orthorhombic Li4 O4 Zr1 [Cmcm, No. 63]; vdW-DF-cx; orientationally averaged effective hole mass (harmonic average) 2.132 mₑ
rutile WO$_2$; PBEsol; DOS within ~0.2 eV of E$_F$ 0.251 states/eV per atom; modulus of rigidity (Hill average) 158.8 GPa; polycrystalline Young's modulus (Hill) 407.6 GPa; single-crystal elastic constant C11 458.1 GPa; single-crystal elastic constant C12 348.8 GPa; single-crystal elastic constant C13 167.5 GPa
In3GaSbAs3 [R3m]; r2SCAN+D3(BJ); mean atomic volume 28 A^3/atom
cubic Co3 Ni5 Sn4 Ti4 [P-43m, No. 215], lattice parameters set to V$_4$Co$_3$Ni$_5$Sn$_4$ values; LDA (remark: doubtful: the average over energy may be far from the value at the Fermi level itself, and can even change the other way); DOS within ~0.4 eV of E$_F$ 0.860 states/eV per atom
tetragonal ordered Hf$_{0.5}$Ti$_{0.5}$Se$_2$ [P-4m2, No. 115], at 2 gigapascals; PBEsol; mean atomic volume 21 A^3/atom
tetragonal Ge1 La1 O8 Si1 Ta1 [I-4m2, No. 119], +0.75% (100) biaxial strain; AM05; orientationally averaged effective hole mass (harmonic average) 0.945 mₑ
Li2AgSb [Cmcm]; r²SCAN; mean atomic volume 21 A^3/atom [experimental value: Li2AgSb (F-43m): volume = 17.83 Å³/atom (diffraction)]
orthorhombic Ag1 Au2 [Immm, No. 71], -1.5% (001) biaxial strain; EAM (force field); strain energy 4.429 meV/atom; half-trace of the in-plane stress tensor (compression negative) -2.807 GPa
trigonal C1 N2 Nb2 W1 [P3m1, No. 156]; MACE-MPA-0 (machine-learned potential); formation enthalpy -0.6 eV atom⁻¹
tetragonal O2 Sn1 Sr1 [P4mm, No. 99]; LDA (remark: doubtful: the cell is unstable against strain in DFT); single-crystal elastic constant C11 103.6 GPa; single-crystal elastic constant C12 125.5 GPa; single-crystal elastic constant C13 54.78 GPa; single-crystal elastic constant C33 51.40 GPa; single-crystal elastic constant C44 34.56 GPa
Cr1 Pb2 Te6 W1, freestanding sheet; PBEsol; WF 4.8 eV
orthorhombic Hf1 O6 Sr2 Ti1 [Amm2, No. 38], uniaxial [100] strain of +2.4%, laterally clamped; PBEsol (remark: doubtful); orientationally averaged effective hole mass (harmonic average) 1.501 mₑ
fluorite-type PtGa$_2$ [Fm-3m, No. 225]; r²SCAN (remark: doubtful); θ$_D$ from the mean sound velocity 179.7 K
trigonal ordered Sc$_{0.5}$Ga$_{0.5}$N [P-3m1, No. 164], lattice parameters set to ScInN$_2$ values; GW (G₀W₀@PBEsol); computed minimum direct band gap 1.631 eV
rhombohedral Ga1 In1 Mg1 O4 [R3m, No. 160], -1.5% (0001) biaxial strain; PBEsol (remark: without LO-TO splitting); highest phonon wavenumber at q = 0 (without LO–TO splitting) 647 cm⁻¹
tetragonal Hf1 O6 Pb2 Sn1 [P4/mmm, No. 123]; LDA; computed minimum direct band gap 2.423 eV
rhombohedral Hf1 N4 Si2 [R3m, No. 160]; PBEsol (remark: doubtful); orientationally averaged effective hole mass (harmonic average) 1.201 mₑ
orthorhombic Cr1 Cs1 Ge1 O4 [Pna2$_1$, No. 33]; PBE+U; maximum local spin moment 2.890 Bohr magnetons
tetragonal Hf1 O7 Ru1 Sr3 [I4mm, No. 107], +0.8% (001) biaxial strain; MACE-MPA-0 (machine-learned potential); strain energy 1.338 meV/atom; half-trace of the in-plane stress tensor (compression negative) 1.849 GPa
filled skutterudite CaOs$_4$Sb$_{12}$; PBE; cell parameter a 9.434 Å; ρ 8.947 g/cm3; average nearest-neighbor distance ⟨d$_{NN}$⟩ 2.707 Å
orthorhombic Pt1 Si2 Zr1 [Pmn2$_1$, No. 31], +1.5% (001) biaxial strain; PBEsol; DOS within ~0.2 eV of E$_F$ 0.273 states/eV per atom; strain energy 6.224 meV/atom; half-trace of the in-plane stress tensor (compression negative) 4.255 GPa
VSe [P63mc]; SCAN (remark: doubtful: it includes the strain energy of another functional's geometry); ΔE relative to the B1 phase 266.3 meV/atom
monoclinic Al1 Ga1 Hf1 Mo1 O8 [Cm, No. 8], +1.2% (010) biaxial strain; vdW-DF-C09; computed minimum direct band gap 1.808 eV
tetragonal C5 Ge3 W2 [I-4m2, No. 119]; r²SCAN; formation enthalpy 0.5 eV atom⁻¹
tetragonal Co1 Cu1 La2 Sb4 [P-4m2, No. 115], +1.5% (001) biaxial strain; PBEsol (remark: doubtful); magnetic moment per atom 0.1 μ_B/atom
tetragonal Al1 O6 Sr2 Ta1 [P4/mmm, No. 123]; PBEsol (remark: doubtful); effective mass of electrons 0.41 mₑ
ordered AlSe$_{0.5}$S$_{0.5}$, freestanding sheet, -2% equibiaxial in-plane strain; MACE-MPA-0 (machine-learned potential); lowest optical-branch frequency at the BZ center (negative for an imaginary mode) 70.66 cm⁻¹
PbSnO3 [R32]; PBE+D3; orientationally averaged effective hole mass (harmonic average) 0.958 mₑ
tetragonal Cu1 O1 [P4$_2$/mmc, No. 131], -2.25% (001) biaxial strain; PBE+D3(BJ); computed VBM–CBM gap 0.0 eV
cubic perovskite PbCrO3 [Pm-3m], on the lattice of PbTiO3; PBEsol+U; magnetic moment per atom 0.4 μ_B/atom
α-Al$_2$O$_3$; PBE (remark: without LO-TO splitting); highest phonon wavenumber at q = 0 (without LO–TO splitting) 720 cm⁻¹ [experimental value: highest zone-centre phonon = 751 cm⁻¹ (corundum, ceramic, Raman backscattering)]
trigonal Al1 As1 Ga2 Sb2 [P3m1, No. 156]; LDA; orientationally averaged effective hole mass (harmonic average) 0.083 mₑ